{"compound": "Ag7Al", "space_group": "Fmmm", "method": "hybrid DFT (HSE06)", "electronic density of states near the Fermi level (within about 0.2 eV) [states/eV per atom]": 0.214}
{"compound": "Mg₂CaBN₃", "space_group": "P6₃/mmc", "method": "DFT (PBEsol)", "calculated VBM–CBM gap [eV]": 0.00}
{"compound": "Ta₂Se₅ (tantalum selenide)", "space_group": "Pmmn", "method": "r2SCAN+D3(BJ)", "hole eff. mass (directional harmonic avg.) [m_e]": 0.833}
{"compound": "Ge₄Se₃Te", "space_group": "Pm", "system": "under uniaxial strain of +1.6% in the [010] direction, other dimensions fixed", "method": "DFT (LDA)", "calculated VBM–CBM gap [eV]": 0.71}
{"compound": "B2 MgO", "system": "at 16 gigapascals", "method": "hybrid DFT (HSE06)", "calculated VBM–CBM gap [eV]": 5.18, "measured": "MgO (Fm-3m) at ambient pressure: band gap = 7.7 eV (direct, optical)"}
{"compound": "CuS₂ (copper sulfide)", "space_group": "R-3m", "method": "r2SCAN+rVV10", "volume [Å³ per atom]": 16.2, "measured": "CuS2 (P21): volume = 15.46 Å³/atom (293 K, diffraction)"}
{"compound": "Al₂InGaSe₂S₂", "space_group": "Cm", "system": "67% unlike-species pairs, Cm ordering", "method": "rev-vdW-DF2", "remark": "doubtful: it relaxed to a cell whose proportions differ from the given one's by over 8%", "relative energy vs. the Cm ordering with 0% heteroatomic pairs [meV/atom]": -6.290}
{"compound": "rock-salt HgSe", "space_group": "Fm-3m", "method": "mBEEF", "electronic density of states near the Fermi level (within about 0.2 eV) [states/eV per atom]": 0.525, "⟨v_F⟩ [10⁵ m/s]": 6.265}